First-principles data

L12 PtPd3, ε_biax = -1% in the (001) plane by DFT-HSE06 (remark: without LO-TO splitting) → ω_max(Γ) 223 1/cm
stannite Cu2HgGeS4 (I-42m) by MACE-MPA-0 (machine-learned potential) (remark: without LO-TO splitting) → ω_max(Γ) 326 1/cm
BeAg2GeTe3Se (P1), ε_biax = -1.5% in the (001) plane by PET-OMAD-S (machine-learned potential) (remark: without LO-TO splitting) → ω_max(Γ) 469 1/cm
ordered In0.4Al0.6As0.6P0.4 (R3m) by DFT-HSE06 (remark: without LO-TO splitting) → ω_max(Γ) 453 1/cm
Zr2Ru (I4/mmm) by DFT-PBEsol (remark: without LO-TO splitting) → ω_max(Γ) 240 1/cm
CaO2 (Cmcm), on the lattice of SrO2 by DFT (LDA) (remark: without LO-TO splitting) → ω_max(Γ) 875 1/cm
Ag3AsS4 (I-42m) by SevenNet-0 (machine-learned potential) (remark: without LO-TO splitting) → ω_max(Γ) 325 1/cm
O (Cmcm), at a pressure of 6 GPa by vdW-DF-cx (remark: without LO-TO splitting) → ω_max(Γ) 1545 1/cm
MgTlO6I (P312), at a pressure of 8 GPa by DFT-HSE06 (remark: without LO-TO splitting) → ω_max(Γ) 784 1/cm
ScCu2In (Fm-3m), in the GdCu2In lattice by LDA+U (remark: without LO-TO splitting) → ω_max(Γ) 190 1/cm
TiNiPd2 (P4/mmm), at a pressure of 6 GPa by DFT-HSE06 (remark: without LO-TO splitting) → ω_max(Γ) 247 1/cm
Mg2Si (Fm-3m) by DFT-r2SCAN (remark: without LO-TO splitting) → ω_max(Γ) 284 1/cm; vs expt.: highest zone-centre phonon = 267 cm⁻¹ (at 300 K)
Ga3NPAs (Imm2) by DFT-PBEsol (remark: without LO-TO splitting) → ω_max(Γ) 456 1/cm
Ag2HgGeS3Te (Cm), (001) biaxial strain, ε∥ = +3%, ε⊥ = 0 by DFT-PBEsol (remark: without LO-TO splitting) → ω_max(Γ) 326 1/cm
SeO2 (Pmc21), +1% axial strain in the [010] direction by PET-OMAD-S+D3(BJ) (machine-learned potential) (remark: without LO-TO splitting) → ω_max(Γ) 888 1/cm
ZrVWSi6 (Fmm2) by PET-MAD-S 1.6 (machine-learned potential) (remark: without LO-TO splitting) → ω_max(Γ) 404 1/cm
NaAuBaSe2 (P2/c) by DFT-r2SCAN (remark: without LO-TO splitting) → ω_max(Γ) 235 1/cm
La3Tl2Ga (P-3m1) by DFT-r2SCAN (remark: without LO-TO splitting) → ω_max(Γ) 122 1/cm
PbHg2ZnS4 (I-42m) by DFT-PBEsol (remark: without LO-TO splitting) → ω_max(Γ) 296 1/cm
MoTi3N4 (Pmmm) by MACE-MPA-0 (machine-learned potential) (remark: without LO-TO splitting) → ω_max(Γ) 535 1/cm
NiAs-type PdTe, under uniaxial strain of +2.4% in the [1-100] direction, other dimensions fixed by DFT-r2SCAN (remark: without LO-TO splitting) → ω_max(Γ) 164 1/cm
α-PbO (P4/nmm), ε_biax = +1.5% in the (110) plane by DFT (LDA) (remark: without LO-TO splitting) → ω_max(Γ) 423 1/cm
Cu4InSn (F-43m) by PET-MAD-S 1.6 (machine-learned potential) (remark: without LO-TO splitting) → ω_max(Γ) 270 1/cm
Ti3Ta2NbFe3Ru3 (Cmm2) by PET-OMat-S (machine-learned potential) (remark: without LO-TO splitting) → ω_max(Γ) 299 1/cm
As4Se5 (P21/m) by r²SCAN+D3(BJ) (remark: without LO-TO splitting) → ω_max(Γ) 256 1/cm
rutile SnO2 (P42/mnm), +1.6% uniaxial strain along [110], other dimensions held by BEEF-vdW (remark: without LO-TO splitting) → ω_max(Γ) 688 1/cm; vs expt.: unstrained SnO2 (P42/mnm): highest zone-centre phonon = 781 cm⁻¹ (Raman)
wadsleyite (Mg2SiO4) (Imma) by DFT-PBEsol (remark: without LO-TO splitting) → ω_max(Γ) 920 1/cm; vs expt.: Mg2SiO4 (spinel, Fd-3m): highest zone-centre phonon = 837 cm⁻¹ (powder, micro-Raman)
Na2RuZnC6N6 (Fm-3m) by MACE-MPA-0 (machine-learned potential) (remark: without LO-TO splitting) → ω_max(Γ) 2159 1/cm
TaW2Ru (Pm) by DFT-PBEsol (remark: without LO-TO splitting) → ω_max(Γ) 216 1/cm
ZnAl4As4S (R3m), ε_biax = +1.6% in the (0001) plane by DFT-PBEsol (remark: without LO-TO splitting) → ω_max(Γ) 438 1/cm
InNiSn (P42/mmc) by PET-OMat-S (machine-learned potential) (remark: without LO-TO splitting) → ω_max(Γ) 180 1/cm
ordered CsK0.5Rb0.5AuP (Pm) by DFT-HSE06 (remark: without LO-TO splitting) → ω_max(Γ) 300 1/cm